First-principles data

At the r2SCAN level, C15 ZrMo2 shows a density of states within about 0.4 eV of the Fermi level of 0.562 states/eV per atom.
At the LDA level, MnB2 [#191] (remark: not the ground state) shows a density of states within about 0.4 eV of the Fermi level of 0.418 states/eV per atom, a spin polarisation near the Fermi level of -3.90 % and a largest spin moment on one atom of 1.654 μB. In the lab, it shows an ordered moment of 2.6 μB (powder, for Mn, neutron diffraction).
According to PBE, O on the N site (next to 6 Nb) in TaNb4CN4 [#187] (1-in-16 replacement) has a density of states within about 0.4 eV of the Fermi level of 0.244 states/eV per atom.
At the PBE level, Pt substituting for Ru in RuCo3GeSi3 [R3] (1 in 4) (remark: doubtful) shows a density of states within about 0.4 eV of the Fermi level of 0.471 states/eV per atom and a spin polarisation near the Fermi level of -14.23 %.
At the r2SCAN level, a substitutional Co dopant in bcc Fe (1-in-32 replacement) shows a density of states within about 0.4 eV of the Fermi level of 0.671 states/eV per atom, a spin polarisation near the Fermi level of -37.53 %, a net spin moment of the cell of 80.84 μB and a largest spin moment on one atom of 2.720 μB.
According to GFN1-xTB (tight binding), a neutral C-site vacancy in Si2CGe [#156] ((0001) biaxial strain ε = +2% (indexed on the ordered crystal's axes), 36 atoms per cell) has a density of states within about 0.4 eV of the Fermi level of 0.195 states/eV per atom.
At the PBE level, Cd on the Mg site in Ba2MgInGe2 [#25] (1-in-4 replacement) shows a density of states within about 0.4 eV of the Fermi level of 0.448 states/eV per atom.
At the r2SCAN level, Ta3CN2 [#155] shows a density of states within about 0.4 eV of the Fermi level of 0.427 states/eV per atom.
At the revTPSS level, Bi on the Si site in fluorite-type NiSi2 (1-in-16 replacement) shows a density of states within about 0.4 eV of the Fermi level of 0.323 states/eV per atom.
At the PBE level, a neutral C-site vacancy in Hf2TiCN2 [#164] (24-atom supercell) shows a density of states within about 0.4 eV of the Fermi level of 0.359 states/eV per atom.
According to LDA, a neutral Nb-site vacancy in NbMoS2Se2 [#187] (24-atom supercell) has a density of states within about 0.4 eV of the Fermi level of 0.349 states/eV per atom.
At the rSCAN level, Ga on the Si site in ZrCuSiAs [#129] (x_Ga = 25%) shows a density of states within about 0.4 eV of the Fermi level of 0.190 states/eV per atom.
According to PBE, O on the N site (next to 6 Mo) in TaMoCN [#156] (x_O = 12.5%) has a density of states within about 0.4 eV of the Fermi level of 0.366 states/eV per atom.
According to PBE, neutral S on the Se site (site 1 of 3) in TaMoSSe3 [#156] (24-atom supercell) (remark: doubtful) has a density of states within about 0.4 eV of the Fermi level of 0.351 states/eV per atom.
According to LDA, ordered YZn0.5Hg0.5 [#225] has a density of states within about 0.4 eV of the Fermi level of 0.937 states/eV per atom.
At the LDA level, Bi substituting for Nb in NbWS4 [P-6m2] (1 in 4) shows a density of states within about 0.4 eV of the Fermi level of 0.244 states/eV per atom.
At the LDA level, ordered W0.5Mo0.5SiC2 [#156] shows a density of states within about 0.4 eV of the Fermi level of 0.387 states/eV per atom.
According to r2SCAN+rVV10, TiPtS4 [#164] has a density of states within about 0.4 eV of the Fermi level of 0.145 states/eV per atom.
According to PBEsol, HfCo2 [#227] has a density of states within about 0.4 eV of the Fermi level of 1.286 states/eV per atom.
According to PBEsol, Mg substituting for Li in LiC6 [P6/mmm] (under -3% of biaxial strain in the (0001) plane, 1 in 6) has a density of states within about 0.4 eV of the Fermi level of 0.162 states/eV per atom.
At the PBE+rVV10L level, Sn substituting for As in Y2AsBr3 [P4/mmm] (1 in 4) shows a density of states within about 0.4 eV of the Fermi level of 0.187 states/eV per atom.
According to PBE, a neutral Si-site vacancy (site 5 of 5) in NbW2GeSi5 [#8] (27-atom supercell) has a density of states within about 0.4 eV of the Fermi level of 0.360 states/eV per atom.
According to PBE, Re2C [#194] has a density of states within about 0.4 eV of the Fermi level of 0.271 states/eV per atom.
At the rSCAN level, rock salt TiC [#225] shows a density of states within about 0.4 eV of the Fermi level of 0.135 states/eV per atom.